First-principles data

Q: What does r2SCAN0 give for tetragonal ordered Cs₁.₅Rb₀.₅Te (P-4m2, #115)?
A: The calculated band gap is 3.3 eV.

Q: What does AM05+SOC give for orthorhombic TaTiB₄ (Pmma, #51) (superlattice, 2/2 stacking) (remark: doubtful: it includes the strain energy of another functional's geometry)?
A: The enthalpy of formation is -1.0 eV per atom.

Task: estimate the HSE06 result for rhombohedral ordered MgAl₀.₅In₁.₅Se₄ (R-3m, #166).
Answer: enthalpy of formation -0.9 eV per atom

Q: What does PBEsol give for monoclinic MgZn₅S₄Te₂ (Cm, #8)?
A: The arithmetic mean of the Voigt and Reuss shear moduli is 26.02 GPa, the E_VRH is 68.51 GPa, the ν_VRH is 0.317, the polycrystalline longitudinal sound velocity is 4.632 km s⁻¹ and the shear sound speed (polycrystalline) is 2.400 km s⁻¹.

Q: What does r2SCANh give for cubic Cs₂CdSnBr₆ (Fm-3m, #225) (using the Cs₂CdSnCl₆ cell parameters)?
A: The calculated minimum direct band gap is 2.684 eV.

Q: What does r²SCAN give for In3GaAs2Bi2 (Pmm2) (remark: without LO-TO splitting)?
A: The highest Γ-point phonon frequency is 210 cm⁻¹.

Q: What does PBEsol+DMFT give for anti-CdI2-type dititanium oxide?
A: The largest lasting magnetic moment of any d shell in the paramagnetic regime is 0.082 μB, the largest instantaneous d-electron local moment is 1.575 μB and the m*/m_band is 1.222.

Task: estimate the r²SCAN result for LiTaIrAl (F-43m) (+4.5% biaxial strain in the (001) plane) (remark: doubtful).
Answer: static k value 35

Task: estimate the HSEsol+SOC result for rhombohedral ordered Ga₀.₇₅Al₀.₂₅N (R3m, #160).
Answer: average volume per atom 11 Å³ per atom

Task: estimate the HSE06 result for hexagonal SrHOBr (P6₃mc, #186).
Answer: calculated minimum direct band gap 5.708 eV

Q: What does PET-OMat-S (machine-learned potential) give for tetragonal Cd₄Co (I4/m, #87) (ε_biax = +2.25% in the (001) plane, all other strains zero)?
A: The lowest zone-center optical phonon frequency (negative if imaginary) is 17.20 cm⁻¹.

Q: What does PBEsol give for tetragonal Co₃Al₂Si (P4/mmm, #123)?
A: The total magnetic moment per atom is 0.2 μB per atom.

Q: What does PBEsol give for SrAu (R-3m)?
A: The average volume per atom is 35 Å³ per atom.
Experimentally, SrAu (P21/m) has a volume of 29.10 Å³/atom (diffraction).

Task: estimate the HSE06 result for orthorhombic NaK₂TlBr₄ (Cmmm, #65).
Answer: calculated band gap 4.5 eV

Task: estimate the r2SCAN+SOC result for tetragonal CuAuSn (I4/mmm, #139) (+4.5% strain along the [110] axis, no transverse cell relaxation).
Answer: calculated band gap 0.0 eV

Task: estimate the GLLB-SC result for tetragonal GaAl₂N₃ (I4/mmm, #139) (at 10 GPa).
Answer: calculated minimum direct band gap 5.467 eV
Experimentally, GaAl2N3 (alloy, P63mc) has a band gap of 4.87 eV (film, optical transmittance and reflectance).

Q: What does PET-OMat-S (machine-learned potential) give for rhombohedral ZrTiCSe (R3m, #160) (remark: without LO-TO splitting)?
A: The highest Γ-point phonon frequency is 545 cm⁻¹.

Q: What does r2SCAN+SOC give for monoclinic Sn₅Pb₃Si₂ (Cm, #8)?
A: The average DOS within approximately ±0.2 eV of the Fermi level is 0.102 states/eV per atom.

Q: What does HSE06 give for tetragonal Pb₂Si (I-4m2, #119)?
A: The bulk modulus K is 40 GPa.

Task: estimate the SCC-DFTB (tight binding) result for bct silicon (I4/mmm, #139) (under uniaxial strain of +1.5% in the [001] direction).
Answer: average volume per atom 22 Å³ per atom
Experiment gives unstrained Si (Fd-3m) a volume of 20.02 Å³/atom (298 K, diffraction).

Q: What does r²SCAN give for hexagonal KF₂H (P6₃/mmc, #194)?
A: The lowest zone-center optical phonon frequency (negative if imaginary) is 19.18 cm⁻¹, the average ε∞ is 1.671, the n_avg (long-wavelength limit, mean over directions) is 1.293 and the optical birefringence (extraordinary minus ordinary) is 0.045.
Experiment gives KF2H (I4/mcm) a refractive index of 1.327 (at 589 nm, least principal value).

Task: estimate the r²SCAN result for orthorhombic CsAuZnSe₂ (Cmme, #67).
Answer: enthalpy of formation -0.9 eV per atom

Task: estimate the PBEsol result for Ca4Mg2BiAsSb2 (Pm).
Answer: bulk modulus K 39 GPa

Q: What does SG4 give for cubic Ba₂WAlO₆ (Fm-3m, #225)?
A: The average volume per atom is 12 Å³ per atom.